LDA run on α-krypton difluoride, at 0.5 GPa finished: theoretical bandgap energy = 3.19 eV
rSCAN run on Rb2MgMnF6 [P4/mmm] (remark: not the ground state) finished: theoretical bandgap energy = 3.47 eV
LDA run on Cu2In4AsPSe4 [C222] finished: theoretical bandgap energy = 0.00 eV
r2SCAN run on Mn2Co4AlGe [P4/mmm] finished: theoretical bandgap energy = 0.00 eV
WC run on copper aluminum oxide (CuAlO2) [C2] finished: theoretical bandgap energy = 0.33 eV
MS-B86bl run on C3H6N10Se3 [P1], at 2 GPa finished: theoretical bandgap energy = 0.35 eV
HSE06 run on Zr2Ir2Cu [C2/c] (remark: doubtful: it relaxed to a cell whose proportions differ from the given one's by over 8%) finished: theoretical bandgap energy = 0.00 eV
RS-DDH run on O4Rb3Tc [I-42m], +1% uniaxial strain along [100] finished: theoretical bandgap energy = 3.38 eV
rev-vdW-DF2 run on HfZrPdS6 [P1], +2% biaxial strain in the (010) plane, other dimensions held finished: theoretical bandgap energy = 0.66 eV
HSE06 run on ZrGeO4 [I41/amd] finished: theoretical bandgap energy = 6.36 eV
PBEsol run on ordered Cd0.25Zn0.75O [R-3m], +2% biaxial strain in the (0001) plane finished: theoretical bandgap energy = 0.17 eV; vs expt.: Cd0.25Zn0.75O (alloy, P63mc): band gap = 2.46 eV (film, near-band-edge luminescence)
HSE06 run on D03 AlCu3, +1% uniaxial strain along [111], other dimensions held finished: theoretical bandgap energy = 0.00 eV
PBEsol+DMFT run on ZrVSi [P-62m], on the lattice of ZrTiSi finished: theoretical bandgap energy = 0.00 eV
optB86b-vdW run on S2Se2SnTi [Cm], -2.4% uniaxial strain along [010] finished: theoretical bandgap energy = 0.00 eV
GAM run on AlCu2Ti [Fm-3m], on the lattice of TiIr2Al finished: theoretical bandgap energy = 0.00 eV
HSE06 run on Nb3Pt2 [I4/mmm] finished: theoretical bandgap energy = 0.00 eV